Calculated properties

| Crystal | Symmetry | Case | Theory | Result | measured |
|---|---|---|---|---|---|
| Y2Si2O7 | Fd-3m, cubic | - | HSE06 hybrid DFT | net moment 0.0 μB/atom | - |
| HfVW | Cmcm, orthorhombic | - | r2SCAN meta-GGA | volume 17 Å³/atom | - |
| MgPtBi | F-43m, cubic | - | the relaxation of a second structure type (r2SCAN) | calculated change of the functional's gap to the PbFCl-type form 0.00 eV; change of volume to the PbFCl-type form -8.0 % | - |
| Ca2SBr2 | P-3m1, trigonal | - | r2SCAN meta-GGA | volume 29 Å³/atom | - |
| DyP | Fm-3m, cubic | - | r2SCAN meta-GGA | mean linear thermal expansion at 300 K in the full quasi-harmonic approximation by r2SCAN 9.2 10⁻⁶/K; share of the positive part of the expansion at 300 K that modes with a negative Grüneisen parameter cancel, by r2SCAN 0.00 % | - |
| beta-GaAlO3 | - | - | r2SCAN meta-GGA | calculated least direct gap 4.07 eV | GaAlO3 (alloy, R-3c): band gap = 6.45 eV (film, XPS energy-loss onset) |
| TiPtSi | Pnma, orthorhombic | - | r2SCAN meta-GGA | net moment 0.0 μB/atom | - |
| ZrNb2C2 | Immm | - | r2SCAN meta-GGA | bulk modulus 204 GPa | - |
| BaSrO2 | R-3m | - | AFQMC on cohesion (with the RPA's size correction) | cohesive energy by AFQMC 5.122 eV per atom; share of the cohesive energy that comes from correlation 38 % | - |
| AcGaO3 | Pm-3m, cubic | - | DD-r2SCANH with spin-orbit coupling | excess of the least direct gap over the band gap by DD-r2SCANH 0.00 eV | - |
| HfAl2 | I4_1/amd, tetragonal | - | r2SCAN meta-GGA | net moment 0.0 μB/atom | - |
| CsLuCdTe3 (130) surface | Cmcm, orthorhombic | - | r2SCAN+rVV10 | surface energy 0.4 J/m2 | - |
| K4Na2TeO6 | P2_1/c, monoclinic | - | r2SCAN meta-GGA | bulk modulus 55 GPa | - |
| MnFeGa | P6_3/mmc, hexagonal | double counting: fixed, bands: pbesol, kelvin: 600 | PBEsol+DMFT at 600 K with a fixed double counting, paramagnetic | paramagnet's gap by DMFT 0.0 eV; paramagnet's largest lasting local moment along one axis by DMFT 3.29 μB; largest instantaneous local moment along one axis by DMFT 3.50 μB | - |
| FePd5 | Cmmm, orthorhombic | - | r2SCAN meta-GGA | bulk modulus 185 GPa | - |
| Sb4Se3S3 | Pmc21 | - | r2SCAN+rVV10 | net moment 0.0 μB/atom | - |